First-principles data

compound; space group; case; theory; remark; result; expt.
K3NbO2S2; Fmm2, No. 42; -; rMS-RPBEl; -; enthalpy of formation -1.73 eV per atom; -
MgCdS2; Pna21; (100) surface, 10.6 Å film; GGA-PBEsol; -; electron affinity (EA) 4.00 eV; -
Co7Ir5; Pmm2, No. 25; neutral iridium vacancy (site 1 of 5), 48-atom supercell, Ir-rich conditions; r²SCAN+rVV10; doubtful: it includes the strain energy of another functional's geometry; defect formation energy 2.36 eV; -
AsCaLaSe; R3m, No. 160; neutral selenium vacancy, simulation box of 28 atoms; HSE; doubtful: the moment doesn't fit the electron count, so bands are partly filled on this k-mesh; "computed widest gap in the density of states around E_F 0.584 eV; computed energy gap between occupied and unoccupied states 0.000 eV; net spin magnetisation per cell 1.25 μB; largest atomic spin magnetic moment 0.038 μB"; -
Ba2Ga3Al; Fmmm; neutral Ba vacancy (next to 2 Al and 10 Ga), 24-atom cell; r²SCAN+SOC; -; electronic DOS in a window of about ±0.4 eV centered on the Fermi energy 0.613 states/eV per atom; -
As3Nb5P3Ta; Imm2, No. 44; neutral tantalum vacancy, 48-atom host supercell, chemical potentials taken from the elemental phases; vdW-DF2; doubtful: it includes the strain energy of another functional's geometry; defect formation energy 2.02 eV; -
BiSTe; C2/m, No. 12; -; GGA-PBEsol; -; average volume per atom 29.6 Å³/atom; -
Cs2MnFeC6N6; I4/mmm; B substituting for C, 1 in 12; GGA-PBEsol; -; energy of substitution -0.05 eV; -
Sc2S; P4/nmm; (101) surface, 10.1 Å film; MS-PBEl; doubtful: it includes the strain energy of another functional's geometry; surface formation energy 1.24 J m-2; -
CaY2SnN; P4/mmm; -; v2-sregTM; -; electronic DOS in a window of about ±0.4 eV centered on the Fermi energy 0.415 states/eV per atom; -
Y2PTe; R-3m; As substituting for P, 14.3% As; HSE; -; electronic DOS in a window of about ±0.4 eV centered on the Fermi energy 0.308 states/eV per atom; -
enargite-type Cu3PSe4; -; lead dopant on a copper site (site 1 of 2), 1 out of 12; r²SCAN; -; energy of substitution 0.79 eV; -
(010) AgCsSe4 surface; P212121, No. 19; 8.9 Å thick layer; HSE; doubtful: the cell's symmetry or starting geometry may have kept it from a lower structure; computed bandgap 0.97 eV; bulk AgCsSe4 (P212121): band gap = 1.63 eV (optical diffuse reflectance)
Rb2LiAlF6; P-3m1; -; r²SCAN; -; average volume per atom 14.6 Å³/atom; -
W2O3I2Br2; P1; -; r²SCAN+rVV10; -; W2O3I4–W2O3Br4 mixing energy (C2/m endmembers as reference) -2.033 meV/atom; -
Ge2STe; Cc, No. 9; neutral oxygen in an interstitial position, 32-atom host supercell, chemical potentials taken from the elemental phases; MACE-MPA-0 (machine-learned potential); -; defect formation energy -1.53 eV; -
(100) Ag3PTe4 surface; Pmn21, No. 31; 8.7 Å thick layer; vdW-DF; -; electron affinity (EA) 3.34 eV; -
Al3As3InSb; P3m1, No. 156; -; N12-SX; -; computed bandgap 1.19 eV; -
Al2GaLi3O6; Cm, No. 8; -; LDA; -; average volume per atom 10.1 Å³/atom; -
RhCo4; P-6m2; Zn substituting for Co (site 4 of 5), 12.5% Zn; r²SCAN; -; "lattice parameter a 2.575 Å; length of lattice vector c 20.52 Å; doped-site bond distance d_avg, averaged over the 12 nearest neighbours 2.583 Å; volumetric strain based on volume per atom 2.405 %"; -
C2HfS2Sc3; P3m1, No. 156; -; r²SCAN+D3(BJ)+SOC; doubtful: it includes the strain energy of another functional's geometry; enthalpy of formation -1.65 eV per atom; -
(110) In3Ni5Sn2 surface; Cmcm, No. 63; 7.9 Å thick layer; r²SCAN+rVV10; doubtful: it includes the strain energy of another functional's geometry; surface formation energy 1.63 J m-2; -
MoS2Se2V; P-6m2, No. 187; antimony dopant on a molybdenum site, 1 out of 4; SOGGA; -; "electronic DOS in a window of about ±0.4 eV centered on the Fermi energy 0.563 states/eV per atom; spin polarisation of the electronic states near the Fermi level -17.44 %; largest atomic spin magnetic moment 0.728 μB"; -
Pt2Ni2Cu3Ru; I4mm; -; r²SCAN-L; -; magnetization M 0.20 Bohr magnetons per atom; -
AuIr3Si4Y2; C222, No. 21; neutral silicon-on-gold antisite defect, simulation box of 40 atoms; GGA-PBEsol; -; "avg. 1NN radial relaxation around the defect (+ outward, − inward) -0.050 Å; largest displacement of a host atom 0.050 Å"; -
AsK5LiSb; R3m, No. 160; -; optB86b-vdW; -; enthalpy of formation -0.45 eV per atom; -
Ti2NbIn; Fm-3m; Mn substituting for Ti, 1 in 16; r²SCAN; doubtful: the cells may be in different spin or electronic states, so their differences needn't come from the stated change; "lattice parameter a 6.607 Å; doped-site bond distance d_avg, averaged over the 8 nearest neighbours 2.833 Å; volumetric strain based on volume per atom 0.558 %"; -
(010) Al2NP surface; Cm, No. 8; 15.6 Å thick layer; PBEsol+D3; -; valence band maximum below the vacuum level 5.37 eV; -
AlO4Pt; I41md, No. 109; nitrogen dopant on an oxygen site (next to 2 Al and 1 Pt), 1 out of 16; HSE; -; electronic DOS in a window of about ±0.4 eV centered on the Fermi energy 0.316 states/eV per atom; -
AuBa2ClO2; R-3m, No. 166; -; GGA-PBEsol; -; "elastic stiffness constant C44 11.91 GPa; Voigt-Reuss-Hill Poisson ratio ν_VRH 0.363; v_L (polycrystal) 3.334 km/s; S-wave velocity of the polycrystalline material 1.545 km/s; elastic Debye temperature θ_D 176.8 K"; -
(010) AgAuK2O4 surface; Amm2, No. 38; 4.3 Å thick layer; r²SCAN+D3(BJ)-ATM; -; electron affinity (EA) 2.53 eV; -
CrNiPt2; P4/mmm, No. 123; tungsten dopant on a chromium site, 25% W-doped; LDA; -; "electronic DOS in a window of about ±0.4 eV centered on the Fermi energy 1.034 states/eV per atom; spin polarisation of the electronic states near the Fermi level 54.86 %; net spin magnetisation per cell 9.244 μB; largest atomic spin magnetic moment 2.973 μB"; -